formula	symmetry	case	measured	functional	remark	result
monoclinic InAuZrTe₃	P2₁/m	(010) facet, 8.1 Å slab	-	TASK	-	conduction band minimum below the vacuum level 4.05 eV
orthorhombic MgZn₄S₄Se	Imm2	-	-	BEEF-vdW	doubtful: it includes the strain energy of another functional's geometry	heat of formation -0.96 eV per atom
trigonal Ba₄Al₃InSn₄H₄	P3m1	-	-	MACE-MPA-0 (machine-learned potential)	-	Debye temperature (elastic) 255.2 K
tetragonal Sc₄ZrZn	P4/mmm	-	-	DFT-HSE06	doubtful: it includes the strain energy of another functional's geometry	heat of formation -0.11 eV per atom
monoclinic CdBe₂Se₂S	Cc	-	-	PET-OMAD-S (machine-learned potential)	-	polycrystalline shear modulus in the Voigt-Reuss-Hill approximation 35.73 GPa; Young's modulus (Voigt–Reuss–Hill average) 91.50 GPa; maximum phonon frequency at Γ (simulation cell) 532.6 cm^-1; mixing energy relative to CdBe₂S₃ and CdBe₂Se₃ in the Cc structure 4.787 meV/atom; Poisson's ratio from the Hill-averaged bulk and shear moduli 0.281; polycrystalline longitudinal elastic wave velocity v_l 4.999 km s⁻¹
tetragonal NbWO₄	I4₁md	neutral antisite W on the Nb sublattice (W_Nb), 36 atoms per supercell	-	DFT-PBEsol	-	density of electronic states g(E) within roughly 0.4 eV on either side of the Fermi level 0.321 states/eV per atom
In4GaAs5	I-4m2	-	In0.8Ga0.2As (alloy, zinc blende, F-43m): band gap 0.52 eV (film, 300 K, photoluminescence)	r2SCAN+D3(BJ)	-	theoretical max. energy gap near E_F 0.224 eV; theoretical energy of the lowest unoccupied state relative to the highest occupied state 0.224 eV
trigonal Hf₂SnS₄Se₂	P3m1	neutral antisite Sn on the Hf sublattice (Sn_Hf) (next to 3 S and 3 Se), pure-element reservoirs, 36-atom supercell	-	PET-MAD-S 1.6+D3(BJ) (machine-learned potential)	-	defect formation energy 3.89 eV
trigonal Zr₆IrTe₂	P31m	Ti substitutional on Zr (Ti_Zr) (14-fold site), 1 of 18 replaced	-	DFT-r2SCAN	-	density of electronic states g(E) within roughly 0.4 eV on either side of the Fermi level 0.647 states/eV per atom
Cu2ZnI4	I-42m	neutral I vacancy, 35-atom cell	Cu2ZnI4 (I-42m): band gap 3.1 eV (film, optical absorption)	HISS	-	theoretical max. energy gap near E_F 1.596 eV; theoretical energy of the lowest unoccupied state relative to the highest occupied state 1.596 eV; total magnetization of the cell 1 Bohr magnetons; maximum atom-resolved spin moment 0.371 Bohr magnetons
rhombohedral CsRb₂Ag₃AsP	R3m	-	-	DFT-HSE06	-	Debye temperature (elastic) 150.1 K
monoclinic Pb₃SSe₂	C2/c	(010) facet, 19.2 Å slab	-	DFT (LDA)	doubtful: the gap is so narrow that the bands may be crossed or inverted	theoretical minimum direct band gap 0.062 eV
RbMnP	P4/nmm	(100) surface, 13.4 Å film	-	DFT (LDA)	-	workfunction 2.28 eV
Co2NiCu	I-4m2	(100) surface, 7.0 Å film	-	DFT-PBEsol	-	surface energy γ 2.55 J/m^2
AlB3N4	P-43m	Ge substituting for B, 1 in 12	-	DFT-r2SCAN	-	ΔE_sub 5.42 eV
Ga3P2As	Pmn21	neutral Ga vacancy (next to 3 As and 1 P), 24-atom cell	-	DFT-HSE06	-	theoretical max. energy gap near E_F 1.128 eV; theoretical energy of the lowest unoccupied state relative to the highest occupied state 0.000 eV
orthorhombic RuAg₆IrPd	Imm2	-	-	optB88-vdW	doubtful: it includes the strain energy of another functional's geometry	heat of formation 0.35 eV per atom
monoclinic Au₃InSbBi	P2₁/m	neutral missing Bi atom (V_Bi), pure-element reservoirs, 24-atom supercell	-	vdW-DF-cx	doubtful: it includes the strain energy of another functional's geometry	defect formation energy 0.68 eV
orthorhombic TiNb₅Rh₄Cu₄Al₂	Fmm2	-	-	DFT-PBEsol	-	heat of formation -0.26 eV per atom
cubic Fr₂NaFeCl₆	Fm3̄m	Ti substitutional on Fe (Ti_Fe), 1 of 4 replaced	-	DFT-HSE06	doubtful	theoretical max. energy gap near E_F 2.144 eV; theoretical energy of the lowest unoccupied state relative to the highest occupied state 0.470 eV; total magnetization of the cell 14 Bohr magnetons; maximum atom-resolved spin moment 4.121 Bohr magnetons
trigonal Hf₂PtS₆	P3̄m1	neutral antisite Hf on the Pt sublattice (Hf_Pt), pure-element reservoirs, 36-atom supercell	-	rVV10	-	defect formation energy -2.84 eV
tetragonal Y₂PtIn	P4/mmm	(110) facet, 5.0 Å slab	-	DFT-PBEsol	-	surface energy γ 1.02 J/m^2
monoclinic YTiCu₃Pd₃	Pm	-	-	SevenNet-l3i5 (machine-learned potential)	-	heat of formation -0.46 eV per atom
trigonal Zr₃Pt₂AuAl₃	P31m	neutral antisite Au on the Zr sublattice (Au_Zr), pure-element reservoirs, 54-atom supercell	-	DFT-r2SCAN	-	defect formation energy 1.75 eV